Formula  Space group  Case  Theory  Remark  Result  experiment
hexagonal AlCu  P-6m2  +2% uniaxial strain along [1-100]  PBEsol  -  V/N 13.4 Å³ per atom  unstrained AlCu (C2/m): volume 14.03 Å³/atom (diffraction)
Li2AgSn  F-43m  at 20 GPa  PBEsol  -  V/N 13.8 Å³ per atom  Li2AgSn (F-43m) at ambient pressure: volume 17.58 Å³/atom (diffraction)
MnP-type FeP  -  +3% biaxial strain in the (010) plane  PBEsol  -  total magnetic moment per atom 0.00 Bohr magnetons per atom  -
orthorhombic ordered Mg0.5Zn0.5F2  Cmmm  -0.8% uniaxial strain along [010]  PET-MAD-S 1.6 (machine-learned potential)  -  V/N 11.1 Å³ per atom  -
monoclinic ordered Sn0.25Si0.75O2  C2  -  WC  -  computed band gap 3.44 eV  -
monoclinic NbMo3N4  P2/m  on the lattice of HfMo3N4  SCAN  -  computed band gap 0.00 eV  -
tetragonal Fe2Co3Au3  P4mm  -  PBEsol  -  E_f 0.12 eV/atom  -
rhombohedral In2O3  -  -  LDA  doubtful: it includes the strain energy of another functional's geometry  E_f -1.87 eV/atom  formation enthalpy -925.92 kJ/mol, or -1.9193 eV/atom (α, 298 K)